{"formula": "AgZnNbO4", "sg": "I-4", "case": "(001) in-plane biaxial strain of +1.5%, no out-of-plane cell relaxation", "xc": "PBEsol", "electron band mass [mₑ]": 0.63}
{"formula": "KNa2YCl6", "sg": "R3", "case": "biaxially strained by -1.5% in the (0001) plane", "xc": "HSE06+BSE", "binding energy of the first direct exciton [eV]": 2.114, "E_X (lowest bright state) [eV]": 5.014, "refractive index n at 589 nm with electron-hole interaction": 1.754}
{"formula": "Hg3ZnTe4", "sg": "Fmm2", "xc": "r²SCAN", "V/N [Å3/atom]": 34}
{"formula": "Na2BrI", "sg": "R-3m", "xc": "MACE-MPA-0 (machine-learned potential)", "V/N [Å3/atom]": 31}
{"formula": "Rb2NiH4", "sg": "I4/mmm", "xc": "PBEsol", "elastic stiffness c33 [GPa]": 31.91, "elastic stiffness c44 [GPa]": 6.98, "Hill-averaged Poisson ratio": 0.296, "polycrystalline P-wave velocity [km s⁻¹]": 2.925, "v_t (polycrystal) [km s⁻¹]": 1.573, "Debye characteristic temperature from elastic data [K]": 195.2}
{"formula": "Mn2C", "sg": "Pnnm", "case": "+0.8% strain applied along the [010] axis", "xc": "PBEsol", "length of lattice vector a [Å]": 4.336, "cell parameter along the b axis [Å]": 4.649, "lattice parameter c [Å]": 2.787, "mass density [g/cm3]": 7.206, "⟨d_NN⟩ [Å]": 1.914, "shortest C–neighbor distance in the first coordination shell [Å]": 1.914}
{"formula": "BaMoS4", "sg": "I41/a", "case": "biaxially strained by +1.6% in the (001) plane", "xc": "PBEsol", "E_strain [meV atom⁻¹]": 1.782, "mean in-plane stress (negative in compression) [GPa]": 0.707}
{"formula": "Cs2NbBr2I4", "sg": "I4/mmm", "xc": "r²SCAN", "V/N [Å3/atom]": 42}
{"formula": "GeI3F", "sg": "Pnma", "case": "at 4.5 gigapascals", "xc": "HSE06+D3(BJ)", "calculated direct band gap [eV]": 2.662, "orientationally averaged effective hole mass (harmonic average) [mₑ]": 0.642}
{"formula": "C2H6O6", "sg": "P21/c", "case": "at 3 GPa", "xc": "PET-MAD-S 1.6+D3(BJ) (machine-learned potential)", "V/N [Å3/atom]": 7, "expt.": "C2H6O6 (P21/c) at ambient pressure: volume 8.76 Å³/atom (100 K, diffraction)"}
{"formula": "C2H8IN", "sg": "C2/m", "case": "at 4.5 GPa", "xc": "rVV10", "electron band mass [mₑ]": 0.63}
{"formula": "Hf3S5Te", "sg": "P31m", "xc": "r2SCAN+D3(BJ)", "length of lattice vector a [Å]": 6.364, "lattice parameter c [Å]": 6.220, "mass density [g/cm3]": 6.268, "⟨d_NN⟩ [Å]": 2.564}
{"formula": "CoPt7", "sg": "Fm-3m", "case": "biaxially strained by +2% in the (001) plane", "xc": "HSE06", "remark": "doubtful", "net spin moment [μB/atom]": 0.6}
{"formula": "Cu2Ga2S3Te", "sg": "C2", "xc": "DD-RSH-CAM", "calculated direct band gap [eV]": 2.015}
{"formula": "TiAu4", "sg": "I4/m", "case": "+0.5% strain applied along the [100] axis", "xc": "PBEsol", "V/N [Å3/atom]": 17}
{"formula": "Rb2PdNiH6", "sg": "P-3m1", "case": "on the lattice of K2PdNiH6", "xc": "PBEsol", "G_VRH [GPa]": 16.58, "aggregate Young's modulus Y (VRH) [GPa]": 43.63, "elastic stiffness c11 [GPa]": 51.83, "elastic stiffness c12 [GPa]": 26.86, "elastic stiffness c13 [GPa]": 11.80, "elastic stiffness c33 [GPa]": 185.4}